Compound	Space group	observed	Functional	Result
B2 CoTi	Pm-3m	C12 = 129 GPa (rectangular parallelepiped resonance), C44 = 68 GPa (rectangular parallelepiped resonance)	r2SCAN+rVV10	elastic constant C12 105.4 GPa; elastic constant C44 92.70 GPa; largest spin moment on one atom 1.385 μB; Poisson's ratio (Hill average) 0.266; longitudinal speed of sound in a polycrystal 6.534 km/s; transverse speed of sound in a polycrystal 3.687 km/s
Fe3Co2Ni	P-3m1, No. 164	-	PBEsol	volume 11.1 Å³ per atom